- CoFe<sub>2</sub>Ge (space group P4/mmm, no. 123), (100)-plane biaxial strain: +1%: r²SCAN net magnetic moment μ 1.8 μB per atom [experimental value: unstrained CoFe2Ge (F-43m): saturation moment per atom 1.25 μB (polycrystal, 5 K, SQUID magnetometry at 5 T)]
- FeNa<sub>2</sub>O<sub>2</sub> (space group P-3m1, no. 164): GGA-PBEsol (remark: not the ground state) net magnetic moment μ 0.9 μB per atom
- Bi<sub>3</sub>Mn<sub>4</sub>Rh<sub>4</sub>Sb (space group P-43m, no. 215): HSE03 net magnetic moment μ 1.4 μB per atom
- BaSrLaRuO6 (space group R3): HSE06 (remark: not the ground state) net magnetic moment μ 0.3 μB per atom
- Co<sub>8</sub>Pd (space group I4/mmm, no. 139), (001)-plane biaxial strain: +3%: HSE06 (remark: doubtful: it relaxed to a cell whose proportions differ from the given one's by over 8%) net magnetic moment μ 1.8 μB per atom
- nickel germanate (space group Fd-3m, no. 227), (001)-plane biaxial strain: +2%: PBEsol0 net magnetic moment μ 0.6 μB per atom
- InMn<sub>2</sub>P<sub>2</sub> (space group Cmmm, no. 65): GGA-PBEsol (remark: not the ground state) net magnetic moment μ 0.5 μB per atom
- F<sub>6</sub>NaRu (space group R-3, no. 148), (0001)-plane biaxial strain: +1%: BLYP net magnetic moment μ 0.4 μB per atom
- epsilon-tricobalt nitride, uniaxially strained by +1.5% along [0001], zero transverse strain: HSE06 (remark: doubtful: the cell isn't fully relaxed) net magnetic moment μ 1.5 μB per atom
- TiCo2Ga (space group I4/mmm): LDA net magnetic moment μ 0.2 μB per atom [experimental value: TiCo2Ga (L2_1, Fm-3m): saturation moment per atom 0.2 μB]
- BaFeO<sub>6</sub>SrTa (space group F-43m, no. 216): r²SCAN (remark: not the ground state) net magnetic moment μ 0.5 μB per atom
- CoNi<sub>2</sub>Ru<sub>2</sub> (space group Immm, no. 71): GGA-PBEsol net magnetic moment μ 0.2 μB per atom
- FeMnO<sub>2</sub> (space group P4/mmm, no. 123): N12-SX net magnetic moment μ 1.7 μB per atom
- Co<sub>2</sub>CuMnN (space group P4/mmm, no. 123): optPBE-vdW net magnetic moment μ 1.0 μB per atom
- HfMn<sub>2</sub>Ta (space group P4/mmm, no. 123): optB86b-vdW net magnetic moment μ 0.1 μB per atom
- vanadium disulfide (space group R3m, no. 160), -1.2% [1-100] uniaxial strain: PBEsol+SOC net magnetic moment μ 0.2 μB per atom